Computed values

compound, space group, system, theory, volume [Å³ per atom], expt.
lanthanum iridium germanide La2Ir3Ge, "R-3m, rhombohedral", -, vdW-DF2, 21, -
SrMg2PtPb, I4mm, -, r2SCAN+SOC, 25, -
Si2TeS3, "C2, monoclinic", -, r2SCAN, 26, -
intermetallic YCo2Ag, "P4/mmm, tetragonal", -, LDA, 15, -
YScN2, Cmmm, -, HSE06, 13, -
Y2RhPd, Fm-3m, -, MS2, 21, -
tetragonal zircon BiVO4, I41/amd, +0.8% biaxial strain in the (001) plane, PBEsol, 14, unstrained BiVO4 (I41/amd): volume = 14.63 Å³/atom (diffraction)
Hf2TaNbS4Se4, "C2/m, monoclinic", -, rVV10, 23, -
intermetallic SrScGa, "P4/nmm, tetragonal", -, HSEsol, 28, -
titanium tin selenide TiSnSe4, "P-3m1, trigonal", -, HSE06+D3(BJ), 23, -
lead cadmium selenide PbCd3Se4, "I-42m, tetragonal", -, LDA, 29, -
L12 HfPt3, "Pm-3m, cubic", biaxially strained by -2.25% in the (001) plane, SevenNet-0 (machine-learned potential), 16, unstrained HfPt3 (P63/mmc): volume = 15.83 Å³/atom (diffraction)
ZrGaZn2, I4/mmm, -, HSE06, 17, -
barium calcium zinc germanide BaCaZn2Ge2, "P-3m1, trigonal", -, PBEsol, 23, -
tungstenite (tungsten disulphide), "P63/mmc, hexagonal", P = 6 GPa, PET-OMat-S+D3(BJ) (machine-learned potential), 16, WS2 (P63/mmc) at ambient pressure: volume = 17.68 Å³/atom (diffraction)
barium lanthanum zinc sulfide BaLa2ZnS5, "I4/mcm, tetragonal", -, SG4, 23, volume = 24.20 Å³/atom (diffraction)